First-principles data

compound & space group & case & method & remark & result & measured \\
\hline
alpha-quartz GeO$_2$ & P3$_2$21, #154 & - & PBEsol & - & static dielectric constant ε$_0$ 6 & GeO2 (P42/mnm): static permittivity = 14.5 (single crystal, in the basal plane, infrared reflectance) \\
vacancy-ordered double perovskite SnRb$_2$Cl$_6$ & - & - & MACE-MPA-0 (machine-learned potential) & - & formation energy -1.6 eV atom⁻¹ & formation enthalpy = -1.761 eV/atom (powder, 298 K, solution calorimetry) \\
BaPbTi2O6 & Imm2 & Fe substituting for Ti, 12.5% Fe & PBE & - & total spin magnetic moment of the cell 4 μB; largest single-site spin moment (m$_{max}$) 2.811 μB & - \\
OsSe2 & Pnnm & (010) surface, 6.0 Å film & PW91 & - & E$_{vac}$ − E$_{VBM}$ 5.0 eV & - \\
orthorhombic GeSc$_2$Se$_2$Te$_2$ & Imm2, #44 & - & HSE06 & - & computed E$_g$ (direct) 1.074 eV & - \\
trigonal Ga$_5$InP$_3$As$_3$ & P31m, #157 & (10$\bar{1}$0)-oriented surface, 6.0 Å film & r²SCAN & - & electron affinity 4.5 eV & - \\
cubic MgSc$_3$C & Pm$\bar{3}$m, #221 & - & SevenNet-l3i5 (machine-learned potential) & - & shear modulus (VRH average) 42.79 GPa; Hill Young's modulus E$_H$ 110.6 GPa; elastic stiffness c11 166.5 GPa; elastic stiffness c12 50.11 GPa; elastic stiffness c44 34.77 GPa & - \\
rhombohedral Zr$_6$CN$_3$ & R3, #146 & B at the N position (B$_{\mathrm{N}}$) (site 1 of 3), 1 in 9 & PBE & - & ΔE$_{sub}$ 2.7 eV & - \\
4H-SiC & P63mc & Bi substituting for Si (site 1 of 2), 1 in 16 & PET-OMat-S+D3(BJ) (machine-learned potential) & - & ΔE$_{sub}$ 5.5 eV & - \\
ordered ZnTe$_{0.25}$S$_{0.25}$Se$_{0.5}$ & Cm & - & PBEsol & - & electron band mass 0.11 m_e & - \\
tetragonal CuLiBr$_2$ & P$\bar{4}$m2, #115 & 2D form, 2 layers & PBE+D3(BJ) & - & cleavage energy E$_{cl}$ 0.3 J m⁻² & - \\
wurtzite CdS & P63mc & neutral S vacancy, 36-atom cell & HSE06@PBE & - & computed maximum bandgap in the neighbourhood of the Fermi energy 2.382 eV; computed energy gap between occupied and unoccupied states 2.382 eV & undoped CdS (P63mc): band gap = 2.5 eV \\
orthorhombic Ni$_3$Ta & - & (100)-oriented surface, 6.4 Å film & PBEsol & doubtful: it includes the strain energy of another functional's geometry & surface energy per unit area 2.8 J m⁻² & - \\
body-centered cubic W & - & - & PBE & - & DOS within ~0.4 eV of E$_F$ 0.461 states/eV per atom & - \\
antiperovskite InTi$_3$N & - & - & SevenNet-l3i5 (machine-learned potential) & - & average volume per atom 15 Å³ per atom & - \\
trigonal InSc$_2$N$_3$ & P$\bar{3}$m1, #164 & - & r²SCAN & - & average volume per atom 12 Å³ per atom & - \\
trigonal Al$_2$GaInN$_4$ & P3m1, #156 & (11$\bar{2}$0)-oriented surface, 8.1 Å film & AM05 & - & computed E$_g$ (direct) 1.317 eV & - \\
t-ZrO$_2$ & - & (100)-oriented surface, 5.4 Å film & PBE & - & computed band gap 2.6 eV & bulk ZrO2 (tetragonal, P42/nmc): band gap = 5.8 eV \\
rhombohedral Zr$_3$Si$_3$N$_8$ & R3, #146 & Ge at the N position (Ge$_{\mathrm{N}}$) (next to 3 Zr), 1 in 16 & r²SCAN & - & total spin magnetic moment of the cell 0.999 μB; largest single-site spin moment (m$_{max}$) 0.110 μB & - \\
ordered Ta$_{0.5}$Nb$_{0.5}$S$_2$ & - & 2D form & optB88-vdW & doubtful: the cell and its end members may not have kept one structure & mixing energy relative to isostructural TaS$_2$ and NbS$_2$ sheets -2.818 meV per atom & - \\
Ti2PBr & P-6m2 & Se substituting for Br, under +2% of biaxial strain in the (0001) plane (on the ordered crystal's own axes), 25% Se & PBE & - & DOS within ~0.4 eV of E$_F$ 0.847 states/eV per atom & - \\
tetragonal MnCaF$_4$ & I4/mcm, #140 & In at the Ca position (In$_{\mathrm{Ca}}$), 1 in 4 & r²SCAN & doubtful: it includes the strain energy of another functional's geometry & ΔE$_{sub}$ 6.4 eV & - \\
RuO$_2$ & - & (100)-oriented film, about 9 Å thick, with S for the outermost O & LDA & - & vacuum work function 5.7 eV & - \\
Nb2W2Se7Te & Cm & - & LDA & doubtful: it includes the strain energy of another functional's geometry & formation energy -0.7 eV atom⁻¹ & - \\